Within DFT (PBEsol), CoPt3Ni2 in C2/m is found to have a density of states within about 0.2 eV of the Fermi energy of 1.297 states/eV per atom, a spin polarization P close to the Fermi level of -60.57 % and a largest local spin magnetic moment μ_spin of 1.873 μB.
Within DFT-LDA, ordered Sb2Se1.5Te1.5(001) in Immm (d_slab = 10.8 Å) (remark: doubtful) is found to have a density of states within about 0.2 eV of the Fermi energy of 0.428 states/eV per atom.
Within DFT-LDA, NpSe in Fm-3m is found to have a density of states within about 0.2 eV of the Fermi energy of 3.917 states/eV per atom, an average Fermi velocity of 0.905 10⁵ m/s, a spin polarization P close to the Fermi level of 84.32 % and a largest local spin magnetic moment μ_spin of 3.546 μB. Measurements on NpSe (Fm-3m) find an ordered moment of 1.3 μB (for Np).
Within PBEsol+SOC, Fe7Si(100) in I4/mmm (d_slab = 3.9 Å) is found to have a density of states within about 0.2 eV of the Fermi energy of 1.097 states/eV per atom, a largest local spin magnetic moment μ_spin of 2.526 μB and a maximum absolute m_orb over all atomic sites of 0.060 μB.